When Sc2GeSiO7 (Cm) is calculated with GGA-PBE, the average distance from the Sc site to its 6 nearest neighbors is 2.146 angstrom. We ran LDA on ordered Hf$_{0.5}$Zr$_{0.5}$N (P4/mmm) (-1% (001) biaxial strain) and found that its volume per atom is 11.1 Å^3/atom. We ran SevenNet-0 (machine-learned potential) on Na$_2$H$_3$CO$_4$F (P2$_1$/m) (+2% (010) biaxial strain) and found that its energy difference ΔE with respect to the unstrained lattice is 2.292 meV atom⁻¹ and its average in-plane stress (σ$_{xx}$ + σ$_{yy}$)/2 (tensile > 0) is 1.711 GPa. When MgCd$_2$SSe$_2$ (Imm2) is calculated with LDA, the calculated band-gap energy is 0.95 eV. We ran GGA-PBE on YMn6Sn6 (Y166) (#191) (+2.4% uniaxial strain along [0001]) and found that its average strain perpendicular to the loading direction is -0.331 %. When Si$_2$CGe (Cm) (-1.2% (010) biaxial strain) is calculated with GGA-PBEsol (remark: doubtful), the energy difference ΔE with respect to the unstrained lattice is 2.933 meV atom⁻¹. We ran LDA on GaAlNP (Pmm2) (-2% (001) biaxial strain) and found that its energy difference ΔE with respect to the unstrained lattice is 6.867 meV atom⁻¹ and its average in-plane stress (σ$_{xx}$ + σ$_{yy}$)/2 (tensile > 0) is -3.672 GPa. We ran r²SCAN on Hf$_5$NbC$_6$ (C2/m) (+2.4% (001) biaxial strain) and found that its maximum distance from Hf to its first-shell neighbors is 2.360 angstrom and its strain perpendicular to the (001) plane is -1.142 %. We ran MACE-MPA-0 (machine-learned potential) on Pb$_2$BiAsO$_6$ (P4/mmm) and found that its volume per atom is 15.1 Å^3/atom. We ran GGA-PBEsol on ordered CsPbCl$_{1.5}$Br$_{1.5}$ (P$\bar{4}$m2) (+1% (001) biaxial strain) and found that its strain perpendicular to the (001) plane is -0.260 %. We ran GFN1-xTB (tight binding) on Ga3AlN4 (P3m1) (+2.4% biaxial strain in the (10-10) plane, other dimensions held) and found that its energy difference ΔE with respect to the unstrained lattice is 10.13 meV atom⁻¹ and its average in-plane stress (σ$_{xx}$ + σ$_{yy}$)/2 (tensile > 0) is 4.967 GPa. When ordered Ge$_{0.5}$Si$_{0.5}$O$_2$ (P$\bar{4}$2$_1$m) (-1.2% (001) biaxial strain) is calculated with PET-OMat-S (machine-learned potential), the energy difference ΔE with respect to the unstrained lattice is 3.064 meV atom⁻¹ and the average in-plane stress (σ$_{xx}$ + σ$_{yy}$)/2 (tensile > 0) is -4.805 GPa. When a sheet of ZrNBr (-1% biaxial strain in its plane) is calculated with RPBE, the directional harmonic mean hole mass ⟨1/m$_h$*⟩⁻¹ is 2.177 m₀, the energy difference ΔE with respect to the unstrained lattice is 2.763 meV atom⁻¹ and the average in-plane stress (tensile positive) is -2.104 N/m. We ran LAK on AuAlSe$_2$ (P$\bar{3}$m1) and found that its formation energy is -0.28 eV/atom. When HfZr$_2$Nb$_2$N$_5$ (R3m) is calculated with MACE-MPA-0 (machine-learned potential), the C$_{44}$ is 146.1 GPa, the ν (Hill average) is 0.331, the aggregate compressional wave velocity V$_P$ is 6.914 km/s, the transverse elastic wave velocity in the polycrystal is 3.478 km/s and the Debye characteristic temperature from elastic data is 512.7 K. We ran GGA-PBEsol on ordered Ga$_{0.5}$Al$_{0.5}$ (R$\bar{3}$m) (+1.5% [1$\bar{1}$00]/[0001] shear strain) and found that its DOS within ~0.2 eV of E$_F$ is 0.411 states/eV per atom, its Fermi-surface average of v$_F$ is 14.07 10⁵ m/s, its energy difference ΔE with respect to the unstrained lattice is 0.106 meV atom⁻¹ and its shear stress component is 0.091 GPa. Experimentally, WN (P-6m2) has a volume of 10.23 Å³/atom (diffraction). When WN (tungsten mononitride) (P6$_3$/mmc) is calculated with GGA-PBE, the volume per atom is 10.3 Å^3/atom. As measured, unstrained CdS (zincblende, F-43m) has a band gap of 2.4 eV (300 K, direct). When CdS (cadmium monosulfide) (P6$_3$mc) (+1.5% strain along the [0001] axis, no transverse cell relaxation) is calculated with HSE06@PBE, the calculated band-gap energy is 2.01 eV. When Sr$_2$SnZrO$_6$ (Fm$\bar{3}$m) is calculated with GGA-PBE, the electron effective mass is 0.37 m₀. We ran PBE+D3(BJ) on Sn$_3$S$_5$Se (P3m1) (+0.75% (0001) biaxial strain) and found that its cell parameter a is 3.724 angstrom, its c-axis lattice parameter is 17.38 angstrom, its density is 4.736 g/cc, its mean nearest-neighbour (NN) spacing is 2.610 angstrom, its shortest Sn–X distance (X in the first shell) is 2.597 angstrom and its maximum distance from Sn to its first-shell neighbors is 2.694 angstrom. When SnSi$_5$C$_6$ (Cm) is calculated with GFN1-xTB (tight binding), the frequency of the lowest Γ-point optical mode (negative values denote imaginary frequencies) is 122.2 cm-1. When B$_{13}$Ge$_2$ (R$\bar{3}$m) is calculated with RPBE, the formation energy is 0.34 eV/atom. When MoSeS (C2/m) (-2% biaxial strain in the (100) plane) is calculated with GFN1-xTB (tight binding) (remark: doubtful: it relaxed to a cell whose proportions differ from the given one's by over 8%), the volume per atom is 18.4 Å^3/atom. We ran PET-OMAD-S (machine-learned potential) on Zr5CN4 (R-3m) and found that its bulk modulus B$_0$ is 232 GPa. We ran GGA-PBE on K$_2$PtC$_2$ (P$\bar{3}$m1) (uniaxial strain ∥ [11$\bar{2}$0]: +3%) (remark: doubtful) and found that its electron effective mass is 0.25 m₀. When ordered Cd$_{0.25}$Zn$_{0.75}$Se$_{0.75}$Te$_{0.25}$ (Cm) (uniaxial strain ∥ [010]: -1.2%) is calculated with Stillinger-Weber (force field), the volume per atom is 25.2 Å^3/atom. We ran rev-vdW-DF2 on NbMoS$_2$Se$_2$ (P$\bar{6}$m2) (+1.5% (0001) biaxial strain) and found that its strain perpendicular to the (0001) plane is -0.636 %. When SrCuPbO$_4$ (I4mm) is calculated with GGA-PBE (remark: doubtful: it includes the strain energy of another functional's geometry), the formation energy is -1.25 eV/atom. We ran GGA-PBEsol on NbW$_3$C$_4$ (Imm2) (+3% (100) biaxial strain) and found that its DOS within ~0.2 eV of E$_F$ is 0.386 states/eV per atom. When ordered CaTe$_{0.75}$Se$_{0.25}$ (Pm$\bar{3}$m) is calculated with MACE-MPA-0 (machine-learned potential) (remark: without LO-TO splitting), the maximum zone-center phonon frequency (no LO-TO splitting) is 166 cm-1. When ordered Ge$_{0.25}$Si$_{0.75}$O$_2$ (C2) (+2.4% strain along the [010] axis, no transverse cell relaxation) is calculated with SevenNet-l3i5+D3(BJ) (machine-learned potential), the energy difference ΔE with respect to the unstrained lattice is 1.296 meV atom⁻¹ and the tension-positive uniaxial stress is 1.228 GPa. Measurements on Cu2MnSnSe4 (I-42m) find a = 5.762 Å (tetragonal) and a density of 5.42 g/cm³ (tetragonal, X-ray density). We ran GGA-PBEsol on stannite copper manganese tin selenide and found that its cell parameter a is 5.699 angstrom, its c-axis lattice parameter is 11.29 angstrom, its density is 5.586 g/cc and its mean nearest-neighbour (NN) spacing is 2.426 angstrom.